Task: estimate the WC result for SnCa3 (Pm-3m) (remark: doubtful).
Answer: mean Fermi velocity ⟨vF⟩ 1.790 10⁵ m/s

Q: What does r2SCAN-L give for gamma′-AlPt3 (under biaxial strain of +0.8% in the (110) plane)?
A: The average volume per atom is 15.2 Å³ per atom.

Q: What does LAK give for RuHfC (P-62m) (remark: doubtful: it includes the strain energy of another functional's geometry)?
A: The formation enthalpy is -0.33 eV atom⁻¹.

Q: What does PBEsol give for MoZnN2 (P63/mmc) (under biaxial strain of -0.5% in the (0001) plane)?
A: The E_strain is 1.272 meV atom⁻¹ and the avg. in-plane stress (+ = tension) is -3.330 GPa.

Q: What does PBEsol give for K2GeH6 (Fm-3m) (in the K2SiH6 lattice)?
A: The wavenumber of the lowest-lying optical phonon at the Brillouin zone centre (negative if imaginary) is 136.8 cm^-1.

Q: What does MS0 give for D019 Al3Y (P63/mmc) (remark: doubtful)?
A: The near-Fermi-level density of states (DOS, window half-width ≈ 0.2 eV) is 0.302 states/eV per atom.

Task: estimate the r2SCAN result for ordered Mg0.5Cd0.5S0.5Te0.5 (R3m).
Answer: calculated energy gap 1.29 eV

Q: What does vdW-DF give for InAlMgS4 (P222)?
A: The CBM effective mass is 0.25 m_e.

Q: What does LC-ωPBE give for rock-salt BaO (Fm-3m) (2 GPa)?
A: The calculated energy gap is 8.39 eV.
When BaO (rocksalt, Fm-3m) at ambient pressure is measured, the band gap is 4.0 eV.

Q: What does r2SCAN give for ZnCd3Se2Te2 (Cmm2)?
A: The calculated minimum direct band gap is 0.990 eV.

Q: What does r2SCAN give for B2Al4N5As (P3m1)?
A: The near-Fermi-level density of states (DOS, window half-width ≈ 0.4 eV) is 0.072 states/eV per atom.

Task: estimate the r2SCAN+rVV10 result for K2Ag2TiS4 (C222).
Answer: calculated minimum direct band gap 2.147 eV

Task: estimate the HSEsol result for NiPtSi (P3m1).
Answer: calculated energy gap 0.00 eV
In experiments on NiPtSi (P-62m), the band gap is 0 eV (metallic, no gap).

Q: What does HSE06 give for ordered Ba0.75Sr0.25InN (I4mm)?
A: The calculated energy gap is 0.00 eV.

Task: estimate the r2SCAN result for MgZn4SeTe4 (Imm2) (+1.2% uniaxial strain along [001]).
Answer: low-frequency dielectric constant 9.9

Task: estimate the rVV10 result for SnAsS3 (R-3).
Answer: hole eff. mass (directional harmonic avg.) 0.750 m_e, polycrystalline shear modulus in the Voigt-Reuss-Hill approximation 7.71 GPa, Hill Young's modulus EH 21.05 GPa, second-order elastic constant C11 46.96 GPa, second-order elastic constant C12 32.90 GPa and second-order elastic constant C13 15.82 GPa

Q: What does r2SCAN+rVV10 give for CaGe3S4 (Pm)?
A: The νH is 0.233, the longitudinal wave speed cL in a polycrystal is 4.671 km s⁻¹, the transverse sound velocity vt of the polycrystalline aggregate is 2.756 km s⁻¹ and the ΘD (elastic) is 331.1 K.

Q: What does PBEsol give for Pt4Ru (R-3m)?
A: The wavenumber of the lowest-lying optical phonon at the Brillouin zone centre (negative if imaginary) is 47.53 cm^-1.

Task: estimate the PBEsol result for ordered BiSe0.5S0.5 (R3m).
Answer: near-Fermi-level density of states (DOS, window half-width ≈ 0.2 eV) 0.387 states/eV per atom and mean Fermi velocity ⟨vF⟩ 7.150 10⁵ m/s

Q: What does PBEsol give for Sn2CsF5 (I4/mmm)?
A: The wavenumber of the lowest-lying optical phonon at the Brillouin zone centre (negative if imaginary) is -120.8 cm^-1, the mean high-frequency relative permittivity is 3.702, the n∞ (orientational average) is 1.924 and the birefringence n∥ − n⊥ relative to the optic axis is -0.152.

Task: estimate the MACE-MPA-0 (machine-learned potential) result for ordered Hg0.75Zn0.25Se0.25Te0.75 (Pm) (remark: without LO-TO splitting).
Answer: highest phonon wavenumber at q = 0 (without LO–TO splitting) 158 cm^-1

Task: estimate the PBEsol result for YLaO3 (P3m1).
Answer: wavenumber of the lowest-lying optical phonon at the Brillouin zone centre (negative if imaginary) 119.6 cm^-1, κl,avg (300 K) 4.646 W/(m·K), phonon thermal conductivity perpendicular to the c-axis at room temperature 4.560 W/(m·K), c-axis κ_lat at room temperature 4.816 W/(m·K) and Tr(κL)/3 at room temperature with zero isotopic mass variance 4.646 W/(m·K)

Task: estimate the HSE06 result for Pt2VHf (Imma).
Answer: calculated energy gap 0.00 eV

Task: estimate the M05-2X result for Se5S3 (P1) (8 GPa).
Answer: calculated energy gap 3.89 eV

Q: What does HSEsol give for SnB2TiS6 (R-3) (under biaxial strain of +0.5% in the (0001) plane)?
A: The average volume per atom is 19.6 Å³ per atom.

Task: estimate the r2SCAN+rVV10 result for Ga5P4Sb (R3m) (remark: doubtful: the gap is so narrow that the bands may be inverted).
Answer: hole eff. mass (directional harmonic avg.) 0.206 m_e

Q: What does rVV10 give for ordered SnS1.5Se0.5 (P-1) (under biaxial strain of +0.8% in the (100) plane)?
A: The average volume per atom is 25.2 Å³ per atom.

Task: estimate the PBEsol result for Pt4VTa3 (I4/mmm).
Answer: longitudinal wave speed cL in a polycrystal 4.938 km s⁻¹, transverse sound velocity vt of the polycrystalline aggregate 2.714 km s⁻¹ and ΘD (elastic) 362.1 K

Q: What does PBEsol give for AlAuSe2 (C2/c) (remark: doubtful)?
A: The mean high-frequency relative permittivity is 10.07 and the n∞ (orientational average) is 3.174.

Task: estimate the r2SCAN result for RbB3S5 (P1).
Answer: wavenumber of the lowest-lying optical phonon at the Brillouin zone centre (negative if imaginary) 60.42 cm^-1, mean high-frequency relative permittivity 3.899 and n∞ (orientational average) 1.975

Q: What does HSE06 give for AgCoBa2C (P4/mmm) (3 GPa)?
A: The near-Fermi-level density of states (DOS, window half-width ≈ 0.2 eV) is 0.464 states/eV per atom.

Task: estimate the r2SCAN result for SnCoLa2 (R3m).
Answer: average volume per atom 25.5 Å³ per atom